DFT results

[PBE+D3(BJ)] WZrS2Te2 (P-6m2, no. 187): elastic constant C33 = 55.55 GPa, elastic constant C44 = 11.85 GPa
[PBEsol] InGaO3 (R32): volume = 11 Å³ per atom [expt.: InGaO3 (P63/mmc): volume 11.42 Å³/atom (diffraction)]
[HSE06@PBE] SnGeSi2O8 (P2/m, no. 10), (001) plane strained biaxially by -1.2%: calculated band gap = 4.2 eV
[rev-vdW-DF2] VGe2Sb (P3m1, no. 156), at 2 GPa: volume = 22 Å³ per atom
[PW91] Nb-Ta-Pt-Al compound Nb3Ta3PtAl (R3, no. 146): density of states within about 0.2 eV of the Fermi level = 1.333 states/eV per atom
[PW91] cubic palladium diselenide: density of states within about 0.4 eV of the Fermi level = 0.566 states/eV per atom
[PBEsol] Li8GeO6 (R-3, no. 148), (0001) plane strained biaxially by +0.8%: strain normal to the (0001) plane = -0.481 %
[PET-MAD-S 1.6 (machine-learned potential)] SrPSe3 (P21/c), -1.5% biaxial strain in the (001) plane: energy relative to the unstrained cell = 1.476 meV/atom, mean in-plane stress, positive in tension = -0.597 GPa